First-principles data

## UPtIn in P$\bar{6}$2m, hexagonal, (10$\bar{1}$0) plane strained biaxially by +4.5%
PBEsol results
mean atomic volume: 21.7 Å³/atom

## Lu$_3$ScSb$_4$ in Pm$\bar{3}$m, cubic, uniaxial strain ε = +3% along [111]
rMS-RPBEl results
mean atomic volume: 27.5 Å³/atom

## Ni$_2$Ag$_2$In$_5$Bi in P3m1, trigonal, P = 1 GPa
r²SCAN results
mean atomic volume: 20.9 Å³/atom

## CdMoF$_6$ in R$\bar{3}$, rhombohedral
PBEsol results
mean atomic volume: 15.4 Å³/atom

## KTlCdSnTe$_4$ in I222, orthorhombic
PET-OMat-S (machine-learned potential) results
mean atomic volume: 35.5 Å³/atom

## NbW$_3$NiSi$_7$ in Pmm2, orthorhombic
PBEsol results
mean atomic volume: 14.9 Å³/atom

## Ge2BiNbO6 in R3
r²SCAN+rVV10 results
mean atomic volume: 15.7 Å³/atom

## SrLaAgSe$_3$ in C2/m, monoclinic
PBEsol results
mean atomic volume: 27.0 Å³/atom

## C4F12O5Sb2 in C2/c, at 4 GPa
HSE06+D3(BJ) results
mean atomic volume: 11.7 Å³/atom
expt.: C4F12O5Sb2 (C2/c) at ambient pressure: volume 14.76 Å³/atom (diffraction)

## CdS in R3m, rhombohedral, uniaxial strain ε = -1.5% along [1$\bar{1}$00]
Stillinger-Weber (force field) results
mean atomic volume: 24.6 Å³/atom
expt.: unstrained CdS (F-43m): volume 24.81 Å³/atom (diffraction)

## LaAu$_2$ScO$_4$ in C2/m, monoclinic
HSE06 results
mean atomic volume: 16.5 Å³/atom

## triclinic tetrathiafulvalene (C$_6$H$_4$S$_4$), P = 4 GPa
PET-OMat-S+D3(BJ) (machine-learned potential) results
mean atomic volume: 11.6 Å³/atom
expt.: C6H4S4 (P-1) at ambient pressure: volume 14.46 Å³/atom (100 K, diffraction)

## CsAgAu$_2$Se$_2$ in C2/m, monoclinic, C2/m site ordering, fraction of unlike pairs = 33%
HSE06 results
mean atomic volume: 35.0 Å³/atom

## SnTe2 in Pnnm
PBEsol results
mean atomic volume: 33.3 Å³/atom

## AgZnGaSe$_3$ in Cm, monoclinic, uniaxial strain ε = +0.5% along [010]
HSE06 results
mean atomic volume: 24.5 Å³/atom

## NbRuCo2 in I4/mmm
SevenNet-0 (machine-learned potential) results
remark: doubtful: it relaxed to a cell whose proportions differ from the given one's by over 8%
mean atomic volume: 13.0 Å³/atom